| formula | symmetry | case | functional | remark | result | lab value |
|---|---|---|---|---|---|---|
| CrPt2Cu intermetallic | P4/mmm | - | SevenNet-l3i5 (machine-learned potential) | - | bulk modulus 180 GPa | - |
| tetragonal YNbO4 | - | at 2 GPa | r²SCAN | - | volumetric change -1.385 % | - |
| Mn6S4SeTe | Cm | uniaxial strain ∥ [001]: +0.5% | HSE | not the ground state | maximum first-shell Se–neighbour separation r_max 2.595 Å; average transverse strain -0.180 % | - |
| BaSrZn2Cl8 (barium strontium zinc chloride) | I-4 | - | PET-OMat-S (machine-learned potential) | - | volume per atom 28 Å³ per atom | - |
| V4CrFe3 intermetallic | P4/mmm | - | r²SCAN | doubtful | density of states N(E) averaged over approximately EF ± 0.2 eV 0.806 states/eV per atom; spin polarization near EF 29.36 %; max. atomic spin moment ms 1.930 Bohr magnetons | - |
| CoSc2O | R-3m | -2% uniaxial strain along [0001] | GGA-PBEsol | - | volume per atom 13 Å³ per atom | - |
| IrNi2Sn intermetallic | P4/mmm | - | PET-OMat-S (machine-learned potential) | - | elastic modulus C44 102.5 GPa; polycrystalline Poisson's ratio ν (Hill average) 0.317; longitudinal sound velocity vl (polycrystalline) 4.812 km/s; polycrystalline transverse sound velocity 2.491 km/s; elastic-constant Debye temperature TD 344.6 K | - |
| CaAgSb (calcium silver antimonide) | Pnma | (001) in-plane biaxial strain of +1.5% | PET-OMAD-S (machine-learned potential) | - | volume per atom 24 Å³ per atom | unstrained CaAgSb (Pnma): volume 24.75 Å³/atom (diffraction) |
| Pt3Ag5 intermetallic | Cmmm | - | HSE | - | density of states N(E) averaged over approximately EF ± 0.2 eV 0.350 states/eV per atom | - |
| Au2CuGa intermetallic | Fm-3m | - | r2SCAN+rVV10 | - | density of states N(E) averaged over approximately EF ± 0.2 eV 0.266 states/eV per atom; average Fermi velocity 12.68 10⁵ m/s | - |
| Ti4AlN3 | P63/mmc | - | r²SCAN | - | formation enthalpy -1.6 eV/atom | - |
| MoRhCoCu | F-43m | - | HSE | not the ground state | net spin moment 0.3 Bohr magnetons per atom | - |
| Y3Cu2Au intermetallic | P4/mmm | - | HSEsol | - | density of states N(E) averaged over approximately EF ± 0.2 eV 0.456 states/eV per atom | - |
| ordered Sn0.75Ge0.25 | I-42d | lattice parameters set to Sn3Pb values | r²SCAN | - | density of states N(E) averaged over approximately EF ± 0.2 eV 0.521 states/eV per atom | - |
| Ga2BNAs2 | P3m1 | - | HSE | - | calculated band gap 0.0 eV | - |
| NaMoGa2F6 (sodium molybdenum gallium fluoride) | Fm-3m | - | PBEsol+DMFT | - | maximum PM-phase persistent d-shell moment 2.850 Bohr magnetons; largest equal-time local magnetic moment of any d shell 2.950 Bohr magnetons | - |
| Pt4Cd3Al intermetallic | I4/mmm | - | MACE-MPA-0 (machine-learned potential) | - | min. optical phonon freq. at Γ (imag. as negative) 59.60 cm^-1 | - |
| ordered In0.5Al0.5Sb | R3m | (0001) in-plane biaxial strain of +2% | GGA-PBEsol | without LO-TO splitting | ω_max(Γ) 302 cm^-1 | - |
| Th3P4-type La3Te4 | - | - | HISS | - | calculated band gap 0.0 eV | - |
| Zr2FeAl3 intermetallic | P63/mmc | - | GGA-PBEsol | not the ground state | formation enthalpy -0.5 eV/atom | - |
| HSbS2 | C2/m | - | rev-vdW-DF2 | - | electron effective mass 0.41 m_0 | - |
| Ir2RhSe8 | P-1 | - | GGA-PBEsol | - | calculated band gap 0.0 eV | - |
| GaBiSe4 (gallium bismuth selenide) | Cmmm | - | r²SCAN | - | ρ 6.038 g/cm3; mean NN distance 2.598 Å; cell parameter a 8.864 Å; unit cell dimension b 8.895 Å; c-axis lattice parameter 4.148 Å; ⟨d⟩ from the Se site to its 3 NNs 2.707 Å | - |
| Cd6Se4TeS | C222 | - | LDA | - | calculated band gap 0.3 eV | - |